compound & space group & case & functional & remark & largest spin moment on one atom [μB] & experiment \\
\hline
c-zirconium(IV) nitride & No. 220 & Ni at the Zr position ($\mathrm{Ni_{Zr}}$), 1 out of 12 & PBEsol+U & - & 0.000 & - \\
Mn2SCl2 & C2/m & - & optB88-vdW & - & 4.250 & - \\
Mn2 Te3 & No. 193 & (10$\bar{1}$1)-oriented surface, 6.1 Å thick film & HSE & - & 4.219 & - \\
BaRhBiO6 & P312 & (11-20) surface, 10.8 Å film & GGA-PBEsol & - & 0.571 & - \\
triclinic copper tungstate & No. 2 & - & HISS & not the ground state & 0.809 & ordered moment = 0.67 μB (for Cu) \\
Ba2 Cu1 F6 & No. 64 & - & r²SCAN & - & 0.768 & - \\
double perovskite Ca$_2$NiWO$_6$ & - & - & r²SCAN+rVV10 & - & 1.681 & ordered moment = 1.94 μB (for Ni, at 10 K, by neutron diffraction, on a powder) \\
CoTiO3 & R-3 & - & r²SCAN & - & 2.636 & ordered moment = 3.08 μB (for Co, at 1.5 K, by neutron diffraction, on a powder) \\